Calculated properties

Task: estimate the r²SCAN result for Fe incorporated on the Co sublattice in trigonal Zn3Co2Hf3 (P31m) (1 out of 6).
Answer: cell length a 6.780 Å, cell length c 3.221 Å, average distance from the impurity site to the 9 nearest atoms 2.618 Å and ΔV_atom/V_atom 0.006 %

Q: What does r²SCAN give for Pt incorporated on the Pd sublattice (site 4 of 5) in tetragonal Pd14FeTa (P4/mmm) (1 out of 28)?
A: The cell length a is 5.561 Å, the cell length c is 7.717 Å, the average distance from the impurity site to the 12 nearest atoms is 2.736 Å and the ΔV_atom/V_atom is 0.079 %.

Q: What does r²SCAN give for Ag4Sn2Se5 (P-1)?
A: The cell length a is 4.189 Å, the b is 4.192 Å and the cell length c is 18.43 Å.

Q: What does r2SCAN+rVV10 give for hexagonal MoTe2 (molybdenum ditelluride) (P-6m2)?
A: The cell length a is 3.540 Å and the cell length c is 22.02 Å.

Q: What does r²SCAN give for In substituting for Cr in Ba2ZrCrO6 (Fm-3m) (1 in 4)?
A: The cell length a is 8.184 Å, the average distance from the impurity site to the 6 nearest atoms is 2.106 Å and the ΔV_atom/V_atom is 3.079 %.

Q: What does r²SCAN give for Sb substituting for Ta (4-fold site) in Ta5Si3 (Fmmm) (1 in 20)?
A: The cell length a is 9.260 Å, the b is 9.264 Å, the cell length c is 11.84 Å, the average distance from the impurity site to the 4 nearest atoms is 2.626 Å and the ΔV_atom/V_atom is 0.532 %.

Task: estimate the r2SCAN+D3(BJ) result for 2H-NbS2 (P63/mmc).
Answer: cell length a 3.331 Å and cell length c 11.93 Å
Experimentally, it has a = 3.33, c = 11.95 Å (X-ray diffraction).

Q: What does r²SCAN give for Te incorporated on the Fe sublattice in rhombohedral BFO (R3c) (1 out of 8)?
A: The cell length a is 5.680 Å, the cell length c is 13.83 Å, the average distance from the impurity site to the 6 nearest atoms is 2.148 Å and the ΔV_atom/V_atom is 3.464 %.